First-principles data

compound; symmetry; case; method; remark; result; experiment
NbRu2; P-6m2; -; DFT (PBEsol); -; volume 14.7 Å³ per atom; -
Si2CGe; I-42d; -1.5% biaxial strain in the (001) plane; r2SCAN0; -; calculated band gap 2.10 eV; -
Mg2PbSnTe4; P2/m; -; DFT (PBEsol); -; mean distance from the Te site to its 6 nearest neighbours 3.081 Å; -
half-Heusler NbIrGe; -; -; DFT-LDA; doubtful; hole mass (harmonic mean over directions) 0.655 m_e; -
cubic titanium(IV) sulfide; Fd-3m; +2.25% [110]/[001] shear strain; HSE06 hybrid DFT; -; calculated band gap 0.00 eV; unstrained TiS2 (P-3m1): band gap = 0.2 eV (approximate, degenerate semiconductor)
ordered MgLaLiSi1.5Ge0.5; C2; -; vdW-DF2; -; density of states within about 0.2 eV of the Fermi level 0.490 states/eV per atom; -
β-Zn2P2O7; C2/m; -; PET-OMat-S (machine-learned potential); -; volume 11.2 Å³ per atom; Zn2P2O7 (C2/c): volume = 10.96 Å³/atom (diffraction)
NaLiMgS2; I-4m2; -; DFT (PBEsol); -; formation energy -1.23 eV per atom; -
YAuNi; Imma; on the lattice of YPtNi; SG4; -; density of states within about 0.2 eV of the Fermi level 0.584 states/eV per atom; -
Al2Se5; I4/m; -; HISS; -; calculated band gap 2.66 eV; -
In6As5Sb; P-4m2; -; PET-OMat-S (machine-learned potential); -; "lowest optical phonon at the zone centre (negative if imaginary) 34.01 cm⁻¹; mean lattice thermal conductivity at 300 K 10.52 W/(m K); lattice thermal conductivity across the c axis at 300 K 11.25 W/(m K); lattice thermal conductivity along the c axis at 300 K 9.050 W/(m K); mean lattice thermal conductivity at 300 K with a single isotope of each element 10.54 W/(m K)"; -
ScTaO4; C2/c; -; r2SCAN meta-GGA; -; "mean electronic relative permittivity 4.878; long-wavelength refractive index (mean over directions) 2.209"; -
AlSiS3; P-31m; -; rev-vdW-DF2; -; electron effective mass 0.24 electron masses; -
ordered W0.5Mo0.5Rh; P4/mmm; -; HSE03; -; calculated band gap 0.00 eV; -
LiYTe2; R3m; -; r2SCAN+D3(BJ); -; formation energy -1.23 eV per atom; -
AlYZn4; P6/mmm; -; HISS; -; calculated band gap 0.00 eV; -
YZrNi4Al2; P-6m2; -; DFT (PBEsol); -; calculated band gap 0.00 eV; -
Fr2Li3I2Br3; C2/m; -; r2SCAN meta-GGA; -; calculated band gap 4.60 eV; -
SrMnF6; R-3m; -; HSE06 hybrid DFT; -; volume 12.7 Å³ per atom; -
PGaO2S; P4mm; -; MGGAC; -; hole mass (harmonic mean over directions) 0.561 m_e; -
Nb3Zn; Pm-3n; -; HSEsol; -; bulk modulus 183 GPa; -
PdIn; R-3m; -; DFT-LDA; -; volume 16.6 Å³ per atom; -
CaMgLaGa; F-43m; -; vdW-DF-C09; -; formation energy -0.34 eV per atom; -
MgYScPt2; I-4m2; -; DFT (PBEsol); -; formation energy -0.91 eV per atom; -